Calculated properties

Q: What does Boltzmann equation in PET-MAD, on a structure that the potential relaxed and DFT didn't give for InHg$_2$LiTe$_4$ (I-4) (temperature: 300)?
A: The ratio of coherences' conductivity κ$_C$ to total lattice thermal conductivity at 300 K (Boltzmann equation, machine-learned force field) is 6.17 %, the fractional four-phonon scattering rate Γ$_4$/Γ$_{tot}$ of heat-carrying phonons at 300 K from the Boltzmann transport equation (BTE) using an ML interatomic potential is 27.5 %, the Λ at κ$_{cum}$/κ$_L$ = 0.5 (MLP-based phonon BTE, 300 K) is 102.3 nm, the 300 K lattice thermal conductivity (LTC) along a from the Peierls–Boltzmann equation using a machine-learned potential is 1.04 W/(m·K), the phononic thermal conductivity κ$_{ph}$ parallel to the crystallographic b axis at 300 K from the BTE with a machine learning potential (MLP) is 1.04 W/(m·K) and the κ$_{ph}$ ∥ c (300 K, BTE, ML potential) is 0.95 W/(m·K).

Q: What does DFT-r2SCAN give for LuSb3O6 (Pc)?
A: The K$_0$ is 39 GPa.

Q: What does r²SCAN+rVV10 give for Be$_4$CdTe$_5$ (P-4m2)?
A: The enthalpy of formation is -0.44 eV atom⁻¹.

Task: estimate the HSE06+D3 result for molybdenum ditelluride (MoTe$_2$) (P6$_3$/mmc).
Answer: computed smallest direct band-gap energy E$_g$,dir 1.34 eV, computed band-gap energy (incl. SOC) 0.86 eV, crystallographic density D$_x$ 8.47 g/cm^3 and decomposition energy (negative if stable) -120 meV atom⁻¹
Measurements on MoTe2 (P63/mmc) find a smallest direct gap of 1.06 eV (spectroscopic ellipsometry), a band gap of 1.0 eV (indirect, bulk) and a density of 7.7 g/cm³.

Task: estimate the DFT-r2SCAN result for rutile tungsten dioxide.
Answer: net magnetization 0.00 Bohr magnetons per atom

Q: What does time-dependent r²SCAN give for zinc-blende manganese sulfide?
A: The TDDFT principal electron energy-loss peak position is 18.7 eV.

Task: estimate the DFT-r2SCAN result for the (01-12) surface of ScAl3O6 (R3).
Answer: E$_{surf}$ 1.69 J m-2

Task: estimate the rev-vdW-DF2 result for Si$_8$Sb$_6$As$_8$Te$_9$ (P312).
Answer: computed band-gap energy 0.47 eV

Q: What does r²SCAN+rVV10 give for Ga$_2$InRu (P2$_1$/c)?
A: The shear modulus is 66 GPa and the Young's modulus E is 165 GPa.

Task: estimate the r²SCAN+DMFT at 600 K with a fixed double counting result for V$_2$Ru$_3$O$_{10}$ (P4$_2$/mnm) (double counting: fixed, bands: r2scan, kelvin: 600) (remark: with mostly assumed scattering).
Answer: paramagnetic-state electron thermal conductivity at 600 K from dynamical mean-field theory 6.9 W/(m·K)

Q: What does r²SCAN+rVV10 give for SrLaSe2 (P4/mmm)?
A: The enthalpy of formation is -2.29 eV atom⁻¹.

Q: What does DFT-r2SCAN give for Bi$_2$SnPbCs$_2$ (P2$_1$2$_1$2$_1$)?
A: The enthalpy of formation is -0.38 eV atom⁻¹.

Task: estimate the Boltzmann equation in PET-OMat, on a structure that the potential relaxed and DFT didn't result for NiS$_2$O$_7$ (P2$_1$/c) (temperature: 300).
Answer: ratio of coherences' conductivity κ$_C$ to total lattice thermal conductivity at 300 K (Boltzmann equation, machine-learned force field) 25.09 %, fractional four-phonon scattering rate Γ$_4$/Γ$_{tot}$ of heat-carrying phonons at 300 K from the Boltzmann transport equation (BTE) using an ML interatomic potential 19.9 %, Λ at κ$_{cum}$/κ$_L$ = 0.5 (MLP-based phonon BTE, 300 K) 12.4 nm, 300 K lattice thermal conductivity (LTC) along a from the Peierls–Boltzmann equation using a machine-learned potential 1.89 W/(m·K), phononic thermal conductivity κ$_{ph}$ parallel to the crystallographic b axis at 300 K from the BTE with a machine learning potential (MLP) 1.43 W/(m·K) and κ$_{ph}$ ∥ c (300 K, BTE, ML potential) 1.71 W/(m·K)

Task: estimate the DFT-PBEsol result for TlLa2VMo2O12 (C2/c).
Answer: crystallographic density D$_x$ 5.88 g/cm^3 and decomposition energy (negative if stable) 28 meV atom⁻¹

Task: estimate the DFT-r2SCAN result for Ga$_3$Ni$_8$ZrMg$_3$Ge (Pm-3m).
Answer: cell volume per atom 12.9 Å³/atom

Q: What does r²SCANh, of the electrons alone, at long wavelengths give for Ti$_5$Zr$_3$Bi$_8$O$_{28}$ (P1)?
A: The refractive index is 2.346 and the double refraction is 0.048.